According to r2SCAN, MgReH8 in Cm has a V/N of 9.0 Å³/atom.
At the G0W0@r2SCAN level, BaGa2GeSe6 in P1 shows a smallest direct quasiparticle gap from G0W0 on top of r2SCAN of 3.25 eV and an energy of the minimum direct gap above E<sub>g</sub> in r²SCAN-based G₀W₀ of 0.05 eV. When BaGa2GeSe6 (trigonal, R3) is measured, the band gap is 2.22 eV.
At the r2SCAN+rVV10 level, half-Heusler YPdSb shows a V/N of 23.4 Å³/atom.
According to HSE06, CsLuOF<sub>2</sub> in P4/mmm has a calculated band-gap energy of 5.25 eV.
According to HSE06, NaAlSn<sub>2</sub>S<sub>6</sub> in Fdd2 has a calculated smallest valence-to-conduction band separation at the same k-point of 3.22 eV.
At the PBE level, TmPt3B in P4mm shows a V/N of 15.8 Å³/atom.
At the PBEsol, fully quasi-harmonic level, LuThPd<sub>2</sub> in Amm2 shows a fully quasi-harmonic average linear thermal expansivity at 300 K using the PBEsol functional of 10.0 ppm/K.
At the r2SCAN level, K<sub>2</sub>SO<sub>4</sub> in P6<sub>3</sub>mc shows a magnetic moment of 0.00 μ_B/atom.
According to r2SCAN+rVV10, Ta<sub>7</sub>WBTe in Cmcm has an enthalpy of formation of -0.25 eV per atom.
According to r2SCAN+rVV10, CsOH·3H<sub>2</sub>O in Cm has a calculated band-gap energy of 5.33 eV.
According to r2SCAN, Sr3V2H2O5 in Immm has a largest local moment of 1.27 μ_B, a magnetization of 0.00 T and an energy advantage of parallel spin alignment over the best alternative arrangement of -134 meV per magnetic atom.
According to derived from r2SCAN and from AFQMC on cohesion (with the RPA's size correction), CuAl<sub>2</sub>PN<sub>4</sub> in I-42m has an AFQMC cohesive energy density of 0.525 eV/Å³.
At the r2SCAN+U level, Ni7O8 in C2/m (remark: the magnetic order is undecided) shows a largest local moment of 1.66 μ_B, a magnetization of 0.16 T, a magnitude of the spin polarization at the Fermi level of 100 % and an energy advantage of parallel spin alignment over the best alternative arrangement of -71 meV per magnetic atom.
According to r2SCAN, Ba<sub>2</sub>ZnH<sub>6</sub> in Fm-3m has a density ρ of 4.61 g/cm3, an energy relative to competing phases of 38 meV/atom and a cohesive energy per atom of 2.65 eV per atom.
At the r2SCAN level, TiO<sub>2</sub> in Fd-3m shows a density ρ of 1.83 g/cm3 and a cohesive energy per atom of 6.64 eV per atom. In experiments on TiO2 (rutile, P42/mnm), the density is 4.26 g/cm³ (white pigment) and the cohesive energy is 6.5805 eV per atom (0 K).
According to vdW-DF3-opt2, YOBr in P4/nmm has an enthalpy of formation of -3.10 eV per atom.
According to PBE, Heusler Pd<sub>2</sub>TiAl has a density ρ of 7.81 g/cm3, an energy relative to competing phases of -28 meV/atom, a cohesive energy per atom of 4.79 eV per atom and a N(E<sub>F</sub>) of 0.90 per eV per atom.
At the r2SCAN+U level, LiMnWCl6 in P312 shows an enthalpy of formation of -1.44 eV per atom.
At the r2SCAN level, Ca<sub>3</sub>In<sub>2</sub>As<sub>4</sub> in Pnnm shows an enthalpy of formation of -1.04 eV per atom.
At the r2SCAN+rVV10 level, MnVO3 in R-3 shows a density ρ of 4.98 g/cm3, an energy relative to competing phases of -4 meV/atom and a cohesive energy per atom of 5.84 eV per atom.
According to r2SCAN, MgCoSi in P4122 has a density ρ of 4.61 g/cm3, an energy relative to competing phases of 89 meV/atom, a cohesive energy per atom of 3.93 eV per atom and a N(E<sub>F</sub>) of 0.31 per eV per atom.
According to r2SCAN, KAu2Ga2 in Pmmn has a V/N of 22.3 Å³/atom.
At the r2SCAN+U level, layered LiCoO2 (NM calculation) shows a V/N of 8.0 Å³/atom. Experimentally, LiCoO2 (R-3m) has a volume of 8.06 Å³/atom (diffraction).
According to r2SCAN+rVV10, PaPS in Cmmm (no spin) has a bulk elastic modulus of 120 GPa.